Calculated properties

Al2LaGe2 (P-3m1, #164) (under biaxial strain of +1.5% in the (0001) plane) was studied in DFT-PBE, where its lowest zone-centre optic mode frequency (negative when imaginary) equals 92.21 cm⁻¹.

Within DFT-r2SCAN, InGa7P8 (P3m1, #156) is found to have a calculated bandgap of 1.29 eV.

Within DFT-r2SCAN, Al2AgCo (P4/mmm, #123) (non-spin-polarized) is found to have a mean atomic volume of 13.7 Å³/atom.

Within DFT-r2SCAN, MoTiS3 (P21/m, #11) is found to have a mean atomic volume of 17.0 Å³/atom.

Within DFT-PBE, Ru2PrSi2 (I4/mmm, #139) is found to have a density of states within about 0.2 eV of the Fermi energy of 1.198 states/eV per atom, a spin polarisation near the Fermi level of 58.68 % and a max. atomic spin moment m_s of 1.939 Bohr magnetons. Measurements on it find an ordered moment of 2.7 μB (for Pr, 4.5 K, experimental value quoted from Mulders et al.).

Within GW (G0W0 from PBE), ZnO (F-43m, #216) (+1.6% uniaxial deformation along [111], cell otherwise fixed) is found to have a calculated minimum direct energy gap of 1.601 eV. In the lab, unstrained ZnO (zinc blende, F-43m) shows a band gap of 3.27 eV.

HgZn5STe5 (P3m1) was studied in rev-vdW-DF2 (remark: doubtful: it includes the strain energy of another functional's geometry), where its enthalpy of formation equals -0.38 eV/atom.

Ir2PtNiSi4 (Pm) (-2% biaxial strain in the (100) plane) was studied in DFT-PBEsol, where its mean atomic volume equals 13.5 Å³/atom.

A sheet of Zr2SSe3 was studied in DFT-PBEsol, where its electron affinity equals 5.60 eV.

Sn4Si4C5Ge3 (P3m1, #156) was studied in DFT (LDA), where its mean atomic volume equals 16.4 Å³/atom.

Within rSCAN, MoWN2 (P-3m1, #164) (uniaxial strain ∥ [0001]: -1%) is found to have a density of states within about 0.2 eV of the Fermi energy of 0.411 states/eV per atom and an average v_F of 7.698 10⁵ m/s.

GeSi5C6 (P3m1) was studied in DFT-PBE, where its hole effective mass (harmonic mean over directions) equals 0.604 m0.

Within DFT-PBEsol, chalcopyrite GaCuSe2 (+1% uniaxial deformation along [110], cell otherwise fixed) (remark: without LO-TO splitting) is found to have a highest-frequency Γ mode without LO–TO splitting of 240 cm⁻¹. As measured, unstrained GaCuSe2 (chalcopyrite, I-42d) has a highest zone-centre phonon of 273 cm⁻¹ (single crystal, E mode, Raman).

graphite (C) (P63/mmc, #194) (under biaxial strain of +2% in the (0001) plane, other dimensions fixed) was studied in GFN1-xTB (tight binding), where its E(ε) − E(0) equals 30.23 meV atom⁻¹ and its average in-plane stress (tensile positive) equals 26.94 GPa.

CrTaP8 (C2, #5) was studied in DFT-PBEsol, where its mean distance d_avg of the 6 nearest atoms from the Ta site equals 2.443 Å.

Al4PAs2Sb (Pm) was studied in PET-MAD-S 1.6 (machine-learned potential) (remark: without LO-TO splitting), where its highest-frequency Γ mode without LO–TO splitting equals 398 cm⁻¹.